r2SCAN+rVV10 run on TiWO2(PO4)2 (space group P1, #1) finished: mean atomic volume = 11.8 Å^3/atom
r2SCAN run on LaMgGeH (space group P-6m2, #187) finished: mean atomic volume = 18.9 Å^3/atom
r2SCAN+rVV10 run on PbNiF8 (space group P-1, #2) finished: mean atomic volume = 12.0 Å^3/atom
r2SCAN+rVV10 run on SrPuCl4 (space group C2/c) finished: mean atomic volume = 26.6 Å^3/atom
r2SCAN run on KOH (space group P21/c) finished: mean atomic volume = 13.6 Å^3/atom; vs observed: volume = 14.04 Å³/atom (diffraction)
r2SCAN run on K5CdP (space group P-6m2) finished: mean atomic volume = 52.8 Å^3/atom
PBEsol run on KNb3O7 (space group I-4m2, #119) finished: mean atomic volume = 12.1 Å^3/atom
r2SCAN run on Li4ScF7 (space group F-43m, #216) finished: mean atomic volume = 12.3 Å^3/atom
optB86b-vdW run on TaNbSe2Cl2 (space group P3m1, #156) finished: mean atomic volume = 20.6 Å^3/atom
r2SCAN run on KLa4Ti3NbO15 (space group P-3, #147) finished: mean atomic volume = 12.4 Å^3/atom
r2SCAN+rVV10 run on TlCa2AsTe4 (space group Cmmm, #65) finished: mean atomic volume = 31.1 Å^3/atom
r2SCAN+rVV10 run on Y3Si3F2 (space group Cmcm, #63) finished: mean atomic volume = 17.7 Å^3/atom
r2SCAN run on Ti2Nb8Cu (space group I4/mmm, #139) finished: mean atomic volume = 17.2 Å^3/atom
r2SCAN run on Zr2Rh (space group Fddd, #70) finished: mean atomic volume = 19.8 Å^3/atom
r2SCAN run on KB2C4 (space group Amm2, #38) finished: mean atomic volume = 13.7 Å^3/atom
r2SCAN run on PdTeS (space group Pca21) finished: mean atomic volume = 24.1 Å^3/atom
r2SCAN run on Ta2MoB4 (space group Immm, #71) finished: mean atomic volume = 10.1 Å^3/atom
PBE run on Li2YbIn (space group Fm-3m) finished: mean atomic volume = 21.5 Å^3/atom
r2SCAN run on PdGeS (space group Pca21, #29) finished: mean atomic volume = 17.3 Å^3/atom
r2SCAN run on LiCdBS3 (space group P-6, #174) finished: mean atomic volume = 19.9 Å^3/atom
r2SCAN run on BaInAsS (space group Cmc21, #36) finished: mean atomic volume = 30.0 Å^3/atom
r2SCAN+rVV10 run on (NO2F)(ClF5) (space group Cmc21, #36) finished: mean atomic volume = 13.2 Å^3/atom
optB86b-vdW run on ZrBrCl2 (space group Cmcm) finished: mean atomic volume = 27.7 Å^3/atom
r2SCAN run on SrCa2MgSn2 (space group Pmm2, #25) finished: mean atomic volume = 31.7 Å^3/atom